r2SCAN gives YHf2N3 (space group P-3m1) (-1% uniaxial strain along [0001]) a calculated band gap of 0.00 eV. HSE06 predicts that CN (space group Pnnm) (+1% biaxial strain in the (010) plane) has a calculated band gap of 5.21 eV. HSE06 predicts that GaAl3N2As2 (space group Cmm2) has a calculated band gap of 0.00 eV. HSE06 predicts that CsKS (space group R-3m) has a calculated band gap of 3.01 eV. r²SCAN+D3(BJ) predicts that In3Ga2P2Sb3 (space group C2) (+1.6% biaxial strain in the (010) plane) has a calculated band gap of 0.51 eV. revPBE0+SOC predicts that Al4GaN5 (space group Immm) (-1.2% biaxial strain in the (001) plane) has a calculated band gap of 5.45 eV. HSE06 gives MgYIr2Ge2 (space group P-3m1) a calculated band gap of 0.00 eV. r²SCAN0 predicts that CsMgZn3As3 (space group Pmm2) (on the lattice of CsCdZn3As3) has a calculated band gap of 1.91 eV. PBEsol gives TiMo2TaSi4 (space group Pmm2) a calculated band gap of 0.00 eV. r²SCAN+D3(BJ) predicts that mercurous fluoride (space group I4/mmm) (at 8 GPa) (remark: doubtful: two programs disagree under rVV10) has a calculated band gap of 0.74 eV. HSE06 gives Ba4ZrSnO8 (space group Cmmm) a calculated band gap of 5.01 eV. LDA gives AgCuGa2Se4 (space group I-4) (at 4 GPa) a calculated band gap of 0.25 eV. DD-RSH-CAM predicts that Ba2CdH6 (space group Fm-3m) has a calculated band gap of 3.05 eV. r²SCAN-L gives ZrMo2SiC4 (space group P3m1) (-0.5% biaxial strain in the (10-10) plane) a calculated band gap of 0.00 eV. SCAN+rVV10 predicts that CsInH4 (space group F-43m) has a calculated band gap of 4.45 eV. DSH gives L-Mg2NF (at 20 GPa) a calculated band gap of 5.42 eV. HSE06 gives Rb2Li2SnO4 (space group C2/m) a calculated band gap of 4.30 eV. r²SCANh predicts that In3Al2P3As2 (space group Imm2) (on the lattice of In3Ga2P3As2) has a calculated band gap of 1.99 eV. PBEsol predicts that c-boron phosphide has a calculated band gap of 1.12 eV. Measurements on it find a band gap of 2.0 eV (300 K). B1WC predicts that In2GaAlSb4 (space group R3m) has a calculated band gap of 0.51 eV. EV93 gives Be2RuH6 (space group Fm-3m) a calculated band gap of 2.67 eV. PBEsol gives Lu2In2S (space group R-3m) a calculated band gap of 0.00 eV. GW (G0W0@r²SCAN) gives Na2YBiTe4 (space group P2/m) a calculated band gap of 2.14 eV. HSE06 gives Ca2Pt3Au (space group R-3m) a calculated band gap of 0.00 eV. HSE12s gives Sc3GaC (space group P6_3/mmc) (on the lattice of Sc3GaO) a calculated band gap of 0.00 eV. MN15 gives RbNaMg2As2 (space group P4mm) (on the lattice of KNaMg2As2) a calculated band gap of 2.92 eV. HSEsol predicts that Rb2LiSb (space group Cmcm) has a calculated band gap of 1.35 eV. PBEsol0+SOC gives Cd2Hg2Zn3Te7 (space group R3m) a calculated band gap of 1.33 eV. r2SCAN gives TiPdZn2 (space group Imm2) a calculated band gap of 0.00 eV. DD-r²SCANH predicts that InGaAl2P4 (space group P-42m) (+1.6% uniaxial strain along [001]) has a calculated band gap of 2.33 eV. HSE06 predicts that LiZnAs (space group F-43m) (on the lattice of LiZnP) has a calculated band gap of 1.51 eV. In the lab, unstrained LiZnAs (F-43m) shows a band gap of 1.5 eV (direct). HSE06 gives Mg2Y2LuIn (space group P-3m1) (+1.5% biaxial strain in the (0001) plane) a calculated band gap of 0.00 eV.